Computed values

germanium dioxide (GeO2) (Pna21) by DFT (PBEsol) (remark: without LO-TO splitting) -> top zone-centre optical mode 911 cm-1; vs expt.: GeO2 (rutile-type, P42/mnm): highest zone-centre phonon = 873 cm⁻¹ (300 K, micro-Raman spectroscopy)
VCu2 (Immm) by r2SCAN meta-GGA (remark: without LO-TO splitting) -> top zone-centre optical mode 266 cm-1
B3 beryllium telluride, -1% [001] uniaxial strain by r2SCAN meta-GGA (remark: without LO-TO splitting) -> top zone-centre optical mode 459 cm-1; vs expt.: BeTe (F-43m): highest zone-centre phonon = 461 cm⁻¹ (film, Raman scattering)
Pd2NiSn (P4/mmm) by DFT (PBEsol) (remark: without LO-TO splitting) -> top zone-centre optical mode 224 cm-1
CsNa2H3 (Immm) by r2SCAN meta-GGA (remark: without LO-TO splitting) -> top zone-centre optical mode 895 cm-1
YPO2S (P3m1) by MACE-MPA-0+D3(BJ) (machine-learned potential) (remark: doubtful: it relaxed to a cell whose proportions differ from the given one's by over 8%; without LO-TO splitting) -> top zone-centre optical mode 779 cm-1
LaAgOSe (P4/nmm), -2% [001] uniaxial strain by r2SCAN+D3(BJ)-ATM (remark: without LO-TO splitting) -> top zone-centre optical mode 436 cm-1
SrVF6 (R-3m), -1% biaxial strain in the (11-20) plane by r2SCAN meta-GGA (remark: doubtful: the cells may differ in a second way, such as a distortion that only some of them made, so their differences needn't come from the stated change; without LO-TO splitting) -> top zone-centre optical mode 640 cm-1
CuSn5 (Cmmm), keeping the AgSn5 lattice by HSE06 hybrid DFT (remark: doubtful: it relaxed to a cell whose proportions differ from the given one's by over 8%; without LO-TO splitting) -> top zone-centre optical mode 106 cm-1
ZrGeSb (P4/nmm), +2% uniaxial strain along [001] by SevenNet-l3i5 (machine-learned potential) (remark: without LO-TO splitting) -> top zone-centre optical mode 168 cm-1
AlB2P3 (P3m1) by DFT (PBEsol) (remark: without LO-TO splitting) -> top zone-centre optical mode 746 cm-1
Zn3HgW2O8 (P1) by DFT (PBEsol) (remark: without LO-TO splitting) -> top zone-centre optical mode 893 cm-1
w-boron nitride by PBEsol+D3(BJ) (remark: without LO-TO splitting) -> top zone-centre optical mode 1125 cm-1; vs expt.: BN (hexagonal, AA' stacking, P63/mmc): highest zone-centre phonon = 1367 cm⁻¹ (infrared spectroscopy)
Sc2S3 (R-3c), -0.8% biaxial strain in the (11-20) plane by DFT (PBEsol) (remark: without LO-TO splitting) -> top zone-centre optical mode 347 cm-1
Mg4Zn2S4TeSe (Cm), +1.5% shear strain between [001] and [010] by DFT (PBEsol) (remark: without LO-TO splitting) -> top zone-centre optical mode 349 cm-1
Zr2N2O (I4/mmm) by PET-OMAD-S (machine-learned potential) (remark: without LO-TO splitting) -> top zone-centre optical mode 735 cm-1